First-principles data

According to r2SCAN+U shifted to the HSE06 gap, LiPbTiF6 (Cc) has a refractive index for 589 nm light polarised at an angle of 9° to the a-axis of 1.61, a refractive index n along [010] at λ = 589 nm of 1.61 and a principal refractive index at 589 nm (axis nearly normal to the ab plane) of 1.62. At the r2SCAN level, Y3HfRu4 (P4/mmm) (remark: metallic, and in good metals electrons carry most of the heat) shows a bulk/shear modulus ratio of 2.25, a v_l of 4.83 km/s, a shear wave velocity of 2.55 km/s, a mean acoustic wave velocity of 2.85 km/s, a Θ_D of 319 K and an amorphous limit of the lattice thermal conductivity of 0.78 W m-1 K-1. According to r2SCAN, In3CoLa4 (P4/mmm, tetragonal) has a m(Co) of 1.69 μB. According to r2SCAN, Cr3V3Si2 (Pmm2, orthorhombic) has a V 3d orbital occupancy per atom of 4.0, a DOS-weighted average of E − E_F over occupied V 3d states of -1.95 eV, a Cr 3d orbital occupancy per atom of 5.3, a DOS-weighted average of E − E_F over occupied Cr 3d states of -2.06 eV, a Si 3p orbital occupancy per atom of 3.1 and a DOS-weighted average of E − E_F over occupied Si 3p states of -3.98 eV. At the r2SCAN+rVV10 level, YbS2Cl2 (P-1, triclinic) shows a degree of spin polarization of the current of 64 %. According to r2SCAN, YBO3 (yttrium borate) (Cmcm, orthorhombic) has a mean Bader charge on yttrium atoms of 2.33 e, a mean Bader charge on boron atoms of 2.41 e and a mean Bader charge on oxygen atoms of -1.58 e. According to r2SCAN+rVV10, BaAgAs (I41md) has a volume of 27 A^3/atom. In the lab, BaAgAs (P63/mmc) shows a volume of 27.32 Å³/atom (diffraction). According to r2SCAN+U, VCaNa2Cl6 (R3, rhombohedral) has a Curie temperature (Tc) of 0.19 K, a magnetic ordering temperature in the mean-field approximation of 0.26 K, a T_CW of 0.26 K, an energy span of the magnon dispersion of 0.089 meV, a magnon stiffness constant D of 0.29 meV Å² and an A_exch of 0.00 pJ/m.